DFT results

| compound | symmetry | method | remark | cell volume per atom [A^3/atom] | experiment |
|---|---|---|---|---|---|
| Ag1 Al1 | P-6m2, no. 187 | PET-MAD-S 1.6 (machine-learned potential) | - | 16.5 | Ag1 Al1 (R-3m): volume = 17.18 Å³/atom (diffraction) |
| C3 Ge1 Si4 | P-43m, no. 215 | PET-OMAD-S (machine-learned potential) | - | 12.6 | - |
| beta-NaS | P63/mmc | PET-MAD-S 1.6+D3(BJ) (machine-learned potential) | - | 21.2 | NaS (R-3m): volume = 26.23 Å³/atom (diffraction) |
| BaSrTi2O6 | R3m | GGA-PBEsol | - | 12.3 | - |
| Co1 Mo1 Ta2 | Fm-3m, no. 225 | EAM (force field) | - | 15.8 | - |
| Hf1 Se4 Zr1 | C2/m, no. 12 | PET-OMAD-S+D3(BJ) (machine-learned potential) | - | 22.6 | - |
| Br1 Cl3 Li4 | R-3m, no. 166 | GGA-PBEsol | - | 17.4 | - |
| Fe5 Ni4 Pt1 | Pmmm, no. 47 | GGA-PBE | - | 11.9 | - |
| TiO2(B) | - | Buckingham (force field) | - | 11.9 | TiO2 (P42/mnm): volume = 10.41 Å³/atom (diffraction) |
| C14 Laves phase BaMg2 | - | r²SCAN | - | 33.8 | volume = 34.16 Å³/atom (diffraction) |
| La1 O1 S1 | Cmce, no. 64 | SevenNet-l3i5 (machine-learned potential) | - | 19.7 | volume = 19.43 Å³/atom (diffraction) |
| baddeleyite-type HfO2 | - | GGA-PBEsol | - | 11.3 | volume = 11.53 Å³/atom (diffraction) |
| NiAg3 | P4/mmm | SevenNet-l3i5 (machine-learned potential) | doubtful: it relaxed to a cell whose proportions differ from the given one's by over 8% | 16.5 | - |
| Nb3 W5 | Im-3m, no. 229 | r²SCAN | - | 16.6 | - |
| Nb1 O4 Ti1 | Cmmm, no. 65 | CHGNet 0.3.0 (machine-learned potential) | - | 11.5 | - |
| YAuGe | P63mc | PET-OMat-S (machine-learned potential) | - | 21.2 | volume = 20.52 Å³/atom (diffraction) |
| Ag2 Hf1 Sc1 | P4/mmm, no. 123 | PET-OMat-S (machine-learned potential) | - | 20.1 | - |
| Ca1 Ga1 Pt1 | Pnma, no. 62 | PET-OMAD-S (machine-learned potential) | - | 19.4 | volume = 20.14 Å³/atom (diffraction) |
| SnGeO4 | I41md | GGA-PBE | - | 11.1 | - |
| Cd2 Se3 Te1 Zn2 | R3m, no. 160 | LDA | - | 25.7 | - |
| As1 In2 P1 | Pmn21, no. 31 | GGA-PBEsol | - | 26.8 | - |
| Ge1 Si4 Sn3 | Pm, no. 6 | PET-MAD-S 1.6 (machine-learned potential) | - | 25.8 | - |
| Cs1 O2 Rb1 | Imm2, no. 44 | MACE-MPA-0 (machine-learned potential) | - | 25.9 | - |
| In2 S1 Se1 | Cm, no. 8 | PBE+D3(BJ) | - | 27.8 | - |
| PNbO4 | Cmmm | GGA-PBE | - | 9.8 | - |
| 4H hexagonal Ag | - | PBE+rVV10L | - | 17.4 | volume = 18.04 Å³/atom (diffraction) |
| C1 Ge1 Si2 | Pmn21, no. 31 | PET-OMat-S (machine-learned potential) | - | 15.1 | - |
| HfZr3Se2S6 | C2 | r²SCAN | - | 24.6 | - |
| Mg2Si | Fm-3m | GGA-PBE | - | 21.4 | volume = 21.22 Å³/atom (diffraction) |
| Bi1 Sn1 | Cmce, no. 64 | MACE-MPA-0 (machine-learned potential) | - | 30.2 | - |
| Sb2 Se3 | Pnma, no. 62 | MACE-MPA-0+D3(BJ) (machine-learned potential) | - | 27.4 | volume = 26.92 Å³/atom (diffraction) |
| Br2 Cl3 Cs2 I1 Pb2 | Pmm2, no. 25 | MACE-MPA-0 (machine-learned potential) | - | 42.3 | - |